Calculated properties

According to WC, CuPtSr2As2 [P-6m2] has an average DOS within approximately ±0.2 eV of the Fermi level of 0.354 states/eV per atom.
At the SevenNet-0 (machine-learned potential) level, Pd3LiAg2O6 [P2/m] shows a minimum optical phonon frequency ω_min at the Γ point (imaginary modes negative) of 70.94 1/cm.
According to r²SCAN, Sr2SnS4 [P21/m] has a direction-averaged hole mass mh (harmonic mean) of 0.698 m0.
According to PBEsol, Al4InSbAs4 [R3m] (+0.5% biaxial strain in the (11-20) plane) has an energy relative to the unstrained structure of 0.506 meV/atom and an average in-plane stress (tensile positive) of 0.644 GPa.
According to LDA, Ga4ReMn3Si4 [I4mm] (remark: doubtful: the gap is so narrow that the bands may be crossed or inverted) has a calculated VBM–CBM gap of 0.10 eV.
According to LDA, Al2InSbAs2 [P3m1] has an elastic stiffness coefficient c13 of 35.41 GPa, an elastic stiffness coefficient c33 of 122.0 GPa, an elastic stiffness coefficient c44 of 28.80 GPa, a Poisson's ratio (Voigt–Reuss–Hill average) of 0.280, an empirically predicted hardness HV of 4.930 GPa and a longitudinal acoustic velocity (polycrystalline average) of 4.768 km/s.
According to PBEsol, YZrInGa [P4mm] (on the lattice of ScZrInGa) has an ab-plane electron-phonon resistivity at 300 K of 23.63 μΩ-cm, a phonon-limited electrical resistivity ρc at 300 K of 71.50 μΩ-cm, a λep of 0.553 and an electronic mean free path at T = 300 K of 5.332 nm.
At the LDA level, Mg3CdS4 [P-4m2] shows a minimum optical phonon frequency ω_min at the Γ point (imaginary modes negative) of 57.43 1/cm.
At the r²SCAN level, AlNaAsH [P63mc] (at 12 GPa) shows a relative volume variation of -19.37 %.
At the PBEsol level, SnCoLa3 [Pm-3m] (-0.8% biaxial strain in the (111) plane) shows a mean atomic volume of 28.0 A^3/atom.
At the HSE06 level, Ca4RbKCs2Sb4 [I4mm] (remark: doubtful: it includes the strain energy of another functional's geometry) shows an alloy formation enthalpy from the P4mm parent compounds CsRbCa2Sb2 and CsKCa2Sb2 of 0.137 meV/atom.
According to mBEEF, CuIn [Pmma] (remark: doubtful: it includes the strain energy of another functional's geometry) has an E_form of 0.06 eV atom⁻¹.
At the PET-OMat-S (machine-learned potential) level, VGeO4 [I-4] (-3% uniaxial strain along [001]) shows a mean atomic volume of 19.1 A^3/atom.
According to r²SCAN, HgZn2In2O6 [R3m] has a calculated VBM–CBM gap of 0.20 eV.
According to MACE-MPA-0 (machine-learned potential), WVNbTi [F-43m] (at 1.5 GPa) (remark: without LO-TO splitting) has an ω_max(Γ) of 253 1/cm.
According to HSE06, Pb3Si [Pmma] has a minimum optical phonon frequency ω_min at the Γ point (imaginary modes negative) of 10.12 1/cm.
At the HSE06 level, NbWSi4 [P4/nmm] shows an E_form of -0.44 eV atom⁻¹.
At the HSE06 level, NbRuIr [P63/mmc] (remark: without LO-TO splitting) shows an ω_max(Γ) of 241 1/cm.
At the PBEsol level, AlCo2La2Si [P4mm] (remark: without LO-TO splitting) shows an ω_max(Γ) of 365 1/cm.
At the TM level, Ni7Mn [Fm-3m] shows a magnetic moment of 0.99 Bohr magnetons per atom.
At the PBEsol level, Nb2FePtSn2 [I-42d] (+1.5% biaxial strain in the (100) plane) shows a minimum optical phonon frequency ω_min at the Γ point (imaginary modes negative) of 92.04 1/cm.
According to RPA@r²SCAN, CuMgO2 [Cmme] has an E_form of -1.82 eV atom⁻¹.
At the PBEsol level, Cd2OTe [I-42d] (+3% biaxial strain in the (001) plane) shows a minimum optical phonon frequency ω_min at the Γ point (imaginary modes negative) of 41.24 1/cm.
At the PBEsol level, PtCa3Sr [Pm-3m] shows an electron-phonon resistivity at 300 K of 15.2 μΩ-cm.
At the r²SCAN level, HgAcO6I [P312] (+1.5% biaxial strain in the (0001) plane) (remark: without LO-TO splitting) shows an ω_max(Γ) of 699 1/cm.
According to SCAN+rVV10, InLaAg2 [Fm-3m] has a mean atomic volume of 22.8 A^3/atom. In the lab, InLaAg2 (Fm-3m) shows a volume of 22.90 Å³/atom (diffraction).
According to HSE06, GaCa3O [Pm-3m] (-0.8% biaxial strain in the (001) plane) (remark: doubtful) has a minimum optical phonon frequency ω_min at the Γ point (imaginary modes negative) of 112.5 1/cm.
According to PET-OMAD-S (machine-learned potential), Ga2CuTi [P4/mmm] has a polycrystalline shear modulus in the Voigt-Reuss-Hill approximation of 56.19 GPa, a Hill-averaged Young's modulus of 144.7 GPa, an elastic stiffness coefficient c11 of 174.5 GPa, an elastic stiffness coefficient c12 of 83.09 GPa, an elastic stiffness coefficient c13 of 79.24 GPa and an elastic stiffness coefficient c33 of 188.3 GPa.
At the PBEsol level, Ga3ZnY4 [P4/mmm] shows an elastic stiffness coefficient c33 of 104.3 GPa, an elastic stiffness coefficient c44 of 60.42 GPa, a Poisson's ratio (Voigt–Reuss–Hill average) of 0.262, a longitudinal acoustic velocity (polycrystalline average) of 4.588 km/s, a transverse wave speed cT in a polycrystalline solid of 2.604 km/s and a θD^el of 308.4 K.
At the HSE06 level, RhMgKCl6 [P312] (on the lattice of RbMgRhCl6) shows a calculated min. direct gap of 3.632 eV.
At the optB88-vdW level, BaO3 [Aea2] shows a direction-averaged hole mass mh (harmonic mean) of 2.353 m0.
According to CHGNet 0.3.0+D3(BJ) (machine-learned potential), Zn2HgMg2O5 [R3m] (at 6 GPa) has a minimum optical phonon frequency ω_min at the Γ point (imaginary modes negative) of -29.81 1/cm.